Simulation summary

| crystal | space group | case | experimental value | functional | remark | result |
|---|---|---|---|---|---|---|
| InGa3Te4 | P3m1 | +1.5% biaxial strain in the (0001) plane | - | PBE+D3(BJ) | doubtful | density of states within about 0.2 eV of the Fermi level 0.022 states/eV per atom |
| Ti3Mn3InSb | Amm2 | +1.6% biaxial strain in the (001) plane | - | PBEsol | doubtful | density of states within about 0.2 eV of the Fermi level 0.843 states/eV per atom; spin polarisation near the Fermi level -13.27 %; largest spin moment on one atom 2.526 μB; energy relative to the unstrained cell 4.687 meV/atom; mean in-plane stress, positive in tension 3.239 GPa |
| Mg2Zn3S4Se | R3m | +1.5% biaxial strain in the (0001) plane | - | PBE | - | electron effective mass 0.18 m_e |
| BaSrRuO4 | I4mm | - | - | PBE | doubtful | largest spin moment on one atom 0.432 μB |
| TaNiAl2 | I-4m2 | - | - | PBEsol | - | density of states within about 0.2 eV of the Fermi level 0.786 states/eV per atom; mean Fermi velocity 3.208 10⁵ m/s |
| Si3Sn | P-4m2 | - | - | PBE | - | bulk modulus 70 GPa |
| MgZn5STe5 | P3m1 | - | - | LDA | - | volume 26 Å³/atom |
| gray tin (Sn) | - | - | C11 69 GPa (cubic, single crystal), C12 33 GPa (inelastic neutron scattering data), C44 36.2 GPa (semiconducting form); Sn (I41/amd): shear modulus 20 GPa, Young's modulus 55 GPa (298 K) | LDA | - | density of states within about 0.2 eV of the Fermi level 0.029 states/eV per atom; shear modulus (Hill average) 27.76 GPa; Young's modulus (Hill average) 69.26 GPa; elastic constant C11 72.33 GPa; elastic constant C12 32.40 GPa; elastic constant C44 34.61 GPa |